DFT results

SrPbSe2 [R-3m] (in the unit cell of CaPbSe2) was studied in LDA, where its wavenumber of the lowest-lying optical phonon at the Brillouin zone centre (negative if imaginary) equals 80.16 cm^-1. Cd3HgSTe3 [Pmm2] was studied in Stillinger-Weber (force field), where its wavenumber of the lowest-lying optical phonon at the Brillouin zone centre (negative if imaginary) equals 53.95 cm^-1. ordered Hf0.5Ti0.5O2 [Pnc2] was studied in MACE-MPA-0 (machine-learned potential), where its mean atomic volume equals 11.6 Å³/atom. Within PBE, Co2FeAl [Fm-3m] (+1% [001] uniaxial strain) (remark: doubtful) is found to have a D(E) averaged from about 0.2 eV below to about 0.2 eV above E_F of 0.255 states/eV per atom and a spin polarization around the Fermi energy of 71.02 %. thiospinel CoNi2S4 [Fd-3m] (+2% biaxial strain in the (100) plane, other dimensions held) was studied in PBE, where its calculated E_g equals 0.00 eV. Measurements on unstrained CoNi2S4 (spinel, Fd-3m) find a band gap of 0 eV (metallic, no gap). Within PET-MAD-S 1.6 (machine-learned potential), nisbite (NiSb2) (+1.6% biaxial strain in (010), no Poisson relaxation) is found to have an E_strain of 6.367 meV/atom and a ⟨σ_∥⟩ (tension positive) of 2.925 GPa. Within PBEsol, Ga4Al3N4Sb3 [Cm] is found to have a calculated E_g of 0.00 eV. PtGe2 [Cmce] was studied in r2SCAN, where its mean atomic volume equals 17.5 Å³/atom. When PtGe2 (Pnnm) is measured, the volume is 17.39 Å³/atom (diffraction). TiSnS4 [P3m1] (-2.25% uniaxial strain along [11-20], other dimensions held) was studied in SevenNet-0+D3(BJ) (machine-learned potential), where its E_strain equals 3.994 meV/atom and its σ_uniaxial (tensile > 0) equals -2.875 GPa. Within optB86b-vdW, C54 TiSi2 ((010) in-plane biaxial strain of -3%) is found to have a D(E) averaged from about 0.2 eV below to about 0.2 eV above E_F of 0.356 states/eV per atom. Within PBE, Zr2TiN3 [C2/m] is found to have a shortest center-to-vertex distance in the N coordination polyhedron of 2.161 Å and a longest center-to-vertex distance in the N coordination polyhedron of 2.300 Å. Within PBE, In4BSb5 [R3m] is found to have a formation energy from the elements of 0.15 eV/atom. Within LDA, Y2FeAlO6 [Fm-3m] is found to have a D(E) averaged from about 0.2 eV below to about 0.2 eV above E_F of 0.381 states/eV per atom, a spin polarization around the Fermi energy of -99.95 % and a largest atomic spin magnetic moment of 0.858 μB. As2O3 [P-3m1] was studied in PBE, where its mean atomic volume equals 11.9 Å³/atom. Experiment gives As2O3 (P21/c) a volume of 15.30 Å³/atom (diffraction). Within PBEsol, BaW6O18 [P6mm] ((0001) in-plane biaxial strain of -3%) is found to have a D(E) averaged from about 0.4 eV below to about 0.4 eV above E_F of 0.137 states/eV per atom and a ⟨σ_∥⟩ (tension positive) of -14.97 GPa. MnPdOSe [Pm] (on the lattice of CrPdOSe) was studied in PBEsol, where its magnetic moment per atom equals 0.00 μB/atom. TiCo [Pm-3m] was studied in PBEsol, where its D(E) averaged from about 0.2 eV below to about 0.2 eV above E_F equals 1.114 states/eV per atom, its Fermi-surface average of v_F equals 3.274 10⁵ m/s, its spin polarization around the Fermi energy equals 10.05 %, its largest atomic spin magnetic moment equals 0.747 μB, its direction-averaged Drude plasma frequency equals 5.405 eV and its orientationally averaged ρλ figure of merit equals 6.632 10⁻¹⁶ Ω m². NiPd [R-3m] was studied in PBEsol, where its mean atomic volume equals 12.7 Å³/atom. Within RPBE, ordered Sc0.5Ga0.5N [R-3m] is found to have a calculated E_g of 1.51 eV. Zr2O3S [Pmm2] was studied in PBE (remark: doubtful), where its hole eff. mass (directional harmonic avg.) equals 1.302 m_0. Within PET-MAD-S 1.6 (machine-learned potential), LiBe2Ge2 [P4/nmm] is found to have a c44 of 29.70 GPa. ordered Ta0.5Nb0.5N [P-6m2] (P-6m2 configuration, 25% heteroatomic pairs) was studied in PBE, where its unit-cell parameter a equals 2.956 Å, its lattice constant c equals 5.783 Å, its crystal density equals 11.46 g/cm3 and its mean NN distance equals 2.234 Å. DyTiSi [P4/nmm] was studied in MACE-MPA-0 (machine-learned potential), where its wavenumber of the lowest-lying optical phonon at the Brillouin zone centre (negative if imaginary) equals 92.27 cm^-1. Within PBEsol, B2O3-I is found to have a mean atomic volume of 9.1 Å³/atom. When B2O3 (P3121) is measured, the volume is 9.05 Å³/atom (diffraction). A sheet of ReTe2 was studied in MACE-MPA-0 (machine-learned potential), where its mean in-plane stiffness (2D Young's modulus) equals 9.24 N/m. AgCd2CCl [Imma] (Ima2 order) was studied in PBE+D3(BJ) (remark: doubtful: it includes the strain energy of another functional's geometry), where its formation energy from the elements equals 0.23 eV/atom. LiPbN [P42/mmc] (3 GPa) was studied in PBE, where its wavenumber of the lowest-lying optical phonon at the Brillouin zone centre (negative if imaginary) equals -75.88 cm^-1. delafossite ScAgO2 [R-3m] was studied in r2SCAN, where its mean atomic volume equals 13.9 Å³/atom. Within PBE, SmFe2Ni3P3 [Cmcm] is found to have a unit-cell parameter a of 3.666 Å, a lattice parameter b of 11.53 Å and a lattice constant c of 11.32 Å. Within GLLB-SC, KScHf2O6 [Amm2] (7.5 GPa) is found to have a calculated E_g of 6.42 eV. Ti4Nb4Si5Ge3 [Pm] (-0.75% [100] uniaxial strain) was studied in PBEsol, where its unit-cell parameter a equals 8.738 Å, its lattice parameter b equals 3.559 Å, its lattice constant c equals 8.857 Å, its crystal density equals 6.241 g/cm3, its mean NN distance equals 2.570 Å and its shortest center-to-vertex distance in the Ge coordination polyhedron equals 2.531 Å. alpha-Co was studied in LDA, where its magnetic moment per atom equals 1.50 μB/atom. In experiments on it, the saturation moment per atom is 1.7 μB (hcp).